DFT results

Crystal & Symmetry & System & experiment & Theory & Remark & Result \\
\hline
NiCo$_3$Si$_8$ & Pm-3m, No. 221 & dilute Si-site B & - & r²SCAN & - & heat of solution at saturation 1.71 eV; change of volume -4.7 Å³ per solute atom; strongest binding with a neighbouring vacancy 0.39 eV \\
tungstenite (tungsten(IV) sulfide) & P6$_3$/mmc, No. 194 & S-site B, in the growth that favours it most & - & r²SCAN+rVV10 with HSE06 band edges & - & formation energy with Fermi level in mid gap 2.75 eV \\
AuAgBa$_4$O$_6$ & Cmcm, No. 63 & missing Ag atom & - & r²SCAN with HSE06 band edges & further charges may be stable & zero phonon line (electron capture at charge 0) 2.45 eV; relaxation energy (electron capture at charge 0) 0.67 eV; mean phonon energy (electron capture at charge 0) 28 meV; lower bound on the Huang Rhys factor (electron capture at charge 0) 24.5; classical barrier to nonradiative capture (electron capture at charge 0) 1.17 eV; emission peak if radiative (electron capture at charge 0) 1.77 eV \\
Ba6Mo3O14 & P3 & - & - & r²SCAN+U & - & volume 18 Å³ per atom \\
InLi$_4$AsO$_6$ & C2, No. 5 & missing O atom, site 4c at 0.22 0.15 0.28 & - & r²SCAN with HSE06 band edges & further charges may be stable & zero phonon line (hole capture at charge 0) 2.54 eV; relaxation energy (hole capture at charge 0) 1.36 eV; mean phonon energy (hole capture at charge 0) 54 meV; lower bound on the Huang Rhys factor (hole capture at charge 0) 25.0; classical barrier to nonradiative capture (hole capture at charge 0) 0.26 eV; emission peak if radiative (hole capture at charge 0) 1.19 eV \\
(101)-oriented Eu1 P2 Pd2 surface & I4/mmm & top layer half a layer of Eu, then Pd & - & r²SCAN & - & surface energy 1.1 J/m² \\
ThSrBr$_6$ & Pmma, No. 51 & Sr-on-Th antisite defect, in the growth that favours it most & - & r²SCAN+rVV10 with HSE06 band edges & further charges may be stable & formation energy with Fermi level at valence band top (charge -1) 3.43 eV; formation energy with Fermi level at valence band top (charge -2) 4.58 eV \\
Sc$_2$Se$_2$S (010) surface & C2/m, No. 12 & outermost layer ScSe$_2$, subsurface Sc$_2$S$_2$, from the bulk band edges & - & r²SCAN & - & electron affinity 4.5 eV \\
CeKSiS$_4$ (010) surface & P2$_1$/m, No. 11 & outermost layer half a layer of S, subsurface KCeSiS$_2$ & - & r²SCAN+rVV10 & - & surface energy 0.4 J/m² \\
NbLa$_3$O$_7$ (001) surface & Cmcm, No. 63 & outermost layer La$_2$O$_3$, subsurface 2 O and, on the other side, outermost layer 2 O, subsurface LaNb & - & r²SCAN & - & mean surface energy 1.14 J/m²; filled surface states above valence top 0.47 eV; mean tensile surface stress averaged over directions -0.3 N/m \\
palmierite (lead potassium sulfate) & - & Pb-site vanadium & - & r²SCAN with HSE06 band edges & further charges may be stable & unpaired electrons (charge +3) 0.00; unpaired electrons (charge +2) 1; unpaired electrons (charge +1) 2; unpaired electrons (charge 0) 3 \\
Pt$_4$Ca$_3$Si$_4$ (011) surface & Immm, No. 71 & outermost layer half a layer of Ca, subsurface Ca and Pt & - & r²SCAN & - & surface energy 1.0 J/m² \\
rock-salt magnesium selenide & - & Mg-site Al & - & r²SCAN with HSE06 band edges & - & emission width at 300 K (hole capture at charge 0) 0.41 eV \\
NiCu$_4$Si$_2$S$_7$ (102) surface & P1, No. 1 & outermost layer Cu$_{2.5}$NiSi$_2$ (out of Cu$_4$NiSi$_2$), subsurface 7 S, from the bulk band edges & - & r²SCAN & - & electron affinity 4.6 eV \\
theta-aluminum(III) oxide & C2/m, No. 12 & O-site F neighboring O-site N & - & HSE06 & shallow levels aren't counted & highest stable charge 2 e; lowest stable charge -2 e \\
BT2 (BaTi$_2$O$_5$) & C2, No. 5 & - & volume 12.70 Å³/atom (293 K, diffraction) & r²SCAN & - & volume 13 Å³ per atom \\
SrNiP2O7 & P21/c & neutral P vacancy, site 4e at 0.33 0.2 0.02, P-rich & - & r²SCAN+U & - & unrelaxed formation energy 16.34 eV; change of net moment 1 μB \\
FeSbO$_2$F$_2$ (301) surface & C2/c, No. 15 & outermost layer FeSbO$_2$F$_2$, subsurface FeSbO$_2$F$_2$ & - & r²SCAN+U & - & moment within spheres of topmost atoms (Fe) 3.76 μB \\
Ca5Sn2As6 & Pbam & O on As's site, site 4h at 0.07 0.39 0.5 & - & HSE06 & - & transition level above valence band (+1/0) 0.80 eV; transition level below conduction band (+1/0) 0.00 eV \\
GaScSr$_2$O$_5$ & Ima2, No. 46 & Sr-site La, in the growth that favours it most & - & r²SCAN with HSE06 band edges & - & formation energy with Fermi level in mid gap -0.49 eV \\
Hf$_3$ScN$_4$ & Pm-3m, No. 221 & - & - & r²SCAN & - & states at Fermi level with spin-orbit coupling 0.26 per eV per atom; cohesive energy with spin-orbit coupling 7.16 eV/atom \\
Hf2TeS6 & C2/m & S vacancy, site 4i at 0.49 0 0.74 & - & r²SCAN+rVV10 with HSE06 band edges & - & transition level above valence band (+2/0) 0.62 eV; transition level below conduction band (+2/0) 1.13 eV; transition level above valence band (0/-1) 1.34 eV; transition level below conduction band (0/-1) 0.42 eV; transition level above valence band (-1/-2) 1.40 eV; transition level below conduction band (-1/-2) 0.35 eV \\
WY$_6$O$_{12}$ & R-3, No. 148 & Y-site Mg & - & HSE06 & - & transition level above valence band (+1/-1) 1.25 eV; transition level below conduction band (+1/-1) 3.29 eV \\
Ag2CdGeS4 & I-42m & (101) surface, ending in half a plane of Cd over S, from the bulk band edges & - & HSE06 & - & electron affinity 4.5 eV \\
Cs3Bi2Br9 & P-3m1 & Pb on Bi's site & - & r²SCAN+rVV10 with HSE06 band edges & - & transition level above valence band (0/-1) 1.20 eV; transition level below conduction band (0/-1) 1.93 eV \\
Nb$_3$S$_5$ (21-2) surface & P1, No. 1 & outermost layer 2 Nb (out of 5 Nb), subsurface 5 S & - & r²SCAN & - & work function 3.6 eV \\
Li$_2$KBO$_3$ (100) surface & Pnma, No. 62 & outermost layer K, subsurface O, from the bulk band edges & - & r²SCAN & - & electron affinity -0.3 eV \\
Pu2Pt2In & P4/mbm & (110) surface, ending in half a plane of Pu over 2 In and, on the other side, ending in half a plane of Pu over Pt & - & r²SCAN & - & mean surface energy 1.24 J/m²; mean tensile surface stress averaged over directions 1.1 N/m \\
SrZrSe3 & Pnma & (001) surface, ending in Se over Sr, from the bulk band edges & - & HSE06 & - & ionization energy 5.0 eV \\
ZnCd$_3$Te$_4$ & I-42m, No. 121 & Zn-site Li & - & HSE06 & - & transition level above valence band (0/-1) 0.06 eV; transition level below conduction band (0/-1) 1.65 eV \\
BiTeO$_4$ & C2, No. 5 & missing Te atom, site 4c at 0.23 0.63 0.64 & - & r²SCAN with HSE06 band edges & further charges may be stable & zero phonon line (hole capture at charge -2) 1.98 eV; relaxation energy (hole capture at charge -2) 1.03 eV; mean phonon energy (hole capture at charge -2) 49 meV; lower bound on the Huang Rhys factor (hole capture at charge -2) 21.1; classical barrier to nonradiative capture (hole capture at charge -2) 0.22 eV; emission peak if radiative (hole capture at charge -2) 0.95 eV \\
Mo3Ir & Pm-3n & (110) surface, ending in half a plane of Mo over Mo and Ir & - & r²SCAN & - & surface energy 3.0 J/m² \\